1. Sr6SnO8 in Fm-3m: B1WC cell volume per atom 17 Å^3/atom
2. CoSn4 in P4/nbm, +1% biaxial strain in the (001) plane: GGA-PBEsol cell volume per atom 22 Å^3/atom
3. CrWB₈ in No. 31, at 12 GPa: r²SCAN cell volume per atom 8 Å^3/atom
4. Ir3Rh3Pt2Al8 in C2/m: r²SCAN cell volume per atom 14 Å^3/atom
5. Lu6In2N in Fm-3m: GGA-PBEsol cell volume per atom 22 Å^3/atom
6. Na₂CN₂ in No. 12, +2% biaxial strain in the (001) plane: r²SCAN cell volume per atom 13 Å^3/atom
7. Pt₂Ni₃B₂ in No. 12, at 3 GPa: GGA-PBEsol cell volume per atom 10 Å^3/atom
8. PbSrSn₂O₆ in No. 123, at 6 GPa: PET-OMAD-S (machine-learned potential) cell volume per atom 13 Å^3/atom
9. Zr₃PtS₄Te₄ in No. 10: rev-vdW-DF2 cell volume per atom 26 Å^3/atom
10. AgH₂OCl in No. 51: WC cell volume per atom 13 Å^3/atom
11. Ni₂CuGa in No. 123: mBEEF cell volume per atom 11 Å^3/atom
12. ordered Sn₀.₀₆₂₅Ge₀.₈₁₂₅Si₀.₁₂₅ in No. 156: GGA-PBEsol cell volume per atom 23 Å^3/atom
13. Pu in P63/m: LDA (remark: doubtful) cell volume per atom 18 Å^3/atom; vs observed: Pu (P21/m): volume 20.03 Å³/atom (diffraction)
14. AsTe2 in C2/m: HSE06+D3 cell volume per atom 31 Å^3/atom
15. Li7TaO6 in R3: GGA-PBEsol cell volume per atom 9 Å^3/atom
16. TiSi2C3 in P3m1, at 6 GPa: MACE-MPA-0 (machine-learned potential) cell volume per atom 11 Å^3/atom
17. In₃Ga₄P₄As₃ in No. 160: GGA-PBEsol cell volume per atom 23 Å^3/atom
18. Ta₃CdN in No. 63: MACE-MPA-0 (machine-learned potential) cell volume per atom 16 Å^3/atom
19. CsVCl6 in R-3m: LDA+SOC cell volume per atom 26 Å^3/atom
20. pyrite-type LiO₂, at 5 GPa: GGA-PBEsol cell volume per atom 8 Å^3/atom; vs observed: LiO2 (Fm-3m) at ambient pressure: volume 8.59 Å³/atom (diffraction)
21. Fe₂NiPdTe₈ in No. 12: MACE-MPA-0 (machine-learned potential) cell volume per atom 25 Å^3/atom
22. La2OsRhSi4 in Amm2: SevenNet-0 (machine-learned potential) cell volume per atom 19 Å^3/atom
23. BiAs₂InSe₂Te₄ in No. 6, -3% biaxial strain in the (001) plane: rev-vdW-DF2 cell volume per atom 28 Å^3/atom
24. Ca₄Ti₃O₁₀ in No. 139: GGA-PBEsol cell volume per atom 12 Å^3/atom
25. Hg5CdS3Se3 in P3m1: r²SCAN cell volume per atom 28 Å^3/atom
26. PbHgTe₂ in No. 123: r²SCAN cell volume per atom 31 Å^3/atom
27. Zr₅Ru₄In in No. 123, -2.4% uniaxial strain along [100]: GGA-PBEsol cell volume per atom 18 Å^3/atom
28. SrAu₂GeO₄ in No. 23: r²SCAN cell volume per atom 16 Å^3/atom
29. Hf₄Pt₃Pd in No. 6: GGA-PBEsol cell volume per atom 18 Å^3/atom
30. Ti3TaCd2C2 in P3m1: GAM cell volume per atom 15 Å^3/atom
31. TiTa₂Fe₃ in No. 123: mBEEF (remark: doubtful) cell volume per atom 14 Å^3/atom
32. LaYAl₂ in No. 225: GGA-PBEsol cell volume per atom 24 Å^3/atom